Computed values

monoclinic F13Hf2Tl5 (P2/m) | GGA-PBE | magnetic moment: 0.0 Bohr magnetons per atom
Rb2AgVSe4 (Fddd) | GGA-PBE | volume per atom: 33 A^3/atom; vs lab value: volume 30.71 Å³/atom (diffraction)
ThIrC6 (Fmmm), no spin | r2SCAN+rVV10 | volume per atom: 12 A^3/atom
Sr4Co2Ti2O11 (I4/mmm) | r2SCAN meta-GGA | ΔH_f: -2.8 eV per atom
orthorhombic Ag2MoO4 (Fddd) | GGA-PBE | calculated density: 4.89 g/cc | energy relative to competing phases: -25 meV per atom | cohesive energy per atom: 4.60 eV per atom; vs lab value: Ag2MoO4 (Fd-3m): density 6.18 g/cm³
tetragonal AlO4P (I-4) | r2SCAN meta-GGA | volume per atom: 15 A^3/atom; vs lab value: volume 12.94 Å³/atom (diffraction)
rhombohedral Fe3Pd (R-3m) | r2SCAN meta-GGA | calculated density: 8.83 g/cc | cohesive energy per atom: 4.53 eV per atom | N(E_F): 0.48 per eV per atom
tetragonal AgF5O2V2 (I4/mmm) | r2SCAN+rVV10 | calculated density: 4.76 g/cc | cohesive energy per atom: 4.93 eV per atom
tetragonal Fe2KO4 (I-4) | r2SCAN+U | maximum magnetic moment on an individual atom: 3.70 Bohr magnetons | magnetisation μ_0M: 0.10 T | magnetic energy difference ΔE = E_other − E_FM (lowest-energy other order): -173 meV per magnetic atom
Ba2(O2)F2 (I41md) | r2SCAN meta-GGA | calculated density: 5.21 g/cc | cohesive energy per atom: 4.91 eV per atom
hexagonal Ga3InN2O3 (P63mc) | r2SCAN meta-GGA | incompressibility: 191 GPa
TlTaS3 (Cmc21), no spin | r2SCAN meta-GGA | ΔH_f: -0.9 eV per atom
tetragonal AuCsO (I4/mmm) | HSE06 hybrid DFT | calculated energy gap: 2.5 eV
tetragonal As2SiTe2Zn3 (P-4m2) | HSE06 hybrid DFT | calculated energy gap: 0.8 eV
monoclinic C5O10Rb4 (P2/m), gap: HSE06, wavelength: 589, thickness: 500 | r2SCAN with independent particles and HSE06's gap, at long wavelengths | static refractive index in the independent-particle approximation: 1.55 | IPA birefringence Δn(0) in the static limit: 0.249
Y4PdBr5 (C2/m) | optB86b-vdW | calculated density: 4.92 g/cc | energy relative to competing phases: 44 meV per atom | N(E_F): 0.65 per eV per atom